Calculated properties

With PBEsol, we obtain for the (110) RhCo4 surface in I4/m (7.9 Å thick film) a mean distance to the nearest neighbour of 2.385 Å, a distance between the film's outermost nuclei of 6.843 Å and a shortest distance between two atoms of 2.345 Å.

Calculations on a thin film exposing the (111) face of PtIn2 (approximately 15 Å thick) with PBEsol yield a lattice constant a of 4.508 Å, a mean distance to the nearest neighbour of 2.749 Å and a height between the outermost atoms of 12.79 Å.

Calculations on L10 IrV in P4/mmm with PBE yield a density of states within about 0.2 eV of the Fermi level of 1.069 states/eV per atom and a mean Fermi velocity of 4.551 10⁵ m/s.

With revPBE, we obtain for the (11-20) silicon carbide surface in P63/mmc (8.6 Å thick film) (remark: doubtful) a density of states within about 0.4 eV of the Fermi level of 0.144 states/eV per atom.

Calculations on a free-standing 2D crystal of BiPTa2O4S4 in Cm (2 ML) with PBE yield a hole mass (harmonic mean over directions) of 3.220 m_e.

Calculations on the (11-20) gallium(III) sulfide surface in R-3 (6.2 Å thick film) with PBE (remark: doubtful: the cells may differ in a second way, such as a distortion that only some of them made, so their differences needn't come from the stated change) yield a surface energy of -0.07 J/m².

Calculations on the (100) D023 zirconium trialuminide surface (6.0 Å thick film) with LDA yield a density of states within about 0.2 eV of the Fermi level of 0.724 states/eV per atom.

Calculations on the (0001) surface of alpha-Al2O3 in R-3c (8.7 Å film) with PBEsol yield a mean distance to the nearest neighbour of 1.798 Å, a distance between the film's outermost nuclei of 6.682 Å and a shortest distance between two atoms of 1.700 Å.

Calculations on LiNbO3-type nickel titanate with PBE (remark: not the ground state) yield a highest zone-centre vibration of the computed cell of 719.9 cm⁻¹.

Calculations on TaNiAl2 in I-4m2 with PET-OMat-S (machine-learned potential) yield a shear modulus (Hill average) of 49.90 GPa, a Young's modulus (Hill average) of 134.3 GPa, an elastic constant C11 of 203.1 GPa, an elastic constant C12 of 152.6 GPa, an elastic constant C13 of 99.28 GPa and an elastic constant C33 of 203.1 GPa.

In the lab, Sc2O3 (Ia-3) shows a formation enthalpy of -1908 kJ/mol (298 K, Kubaschewski thermochemical tables). Calculations on Sc2O3 in R-3 with MACE-MPA-0 (machine-learned potential) yield a formation energy of -3.61 eV per atom.

Calculations on InAl2N3 in Cmc21 with PBEsol yield a formation energy of -0.93 eV per atom.

With HSE06, we obtain for rhombohedral tricalcium silicate in R3m a theoretical widest gap near the Fermi level of 4.821 eV and a theoretical gap between filled and empty levels of 4.821 eV.

With r2SCAN, we obtain for the (100) surface of RuNiSi4 in C2/m (18.8 Å film) a work function of 5.13 eV.

Calculations on the (010) surface of CoPtNi in Imm2 (3.6 Å film) with PBE (remark: doubtful) yield a density of states within about 0.2 eV of the Fermi level of 1.520 states/eV per atom.

Calculations on the (10-10) delta-Ni2Al3 surface (7.0 Å thick film) with PET-OMat-S (machine-learned potential) yield a surface energy of 2.17 J/m².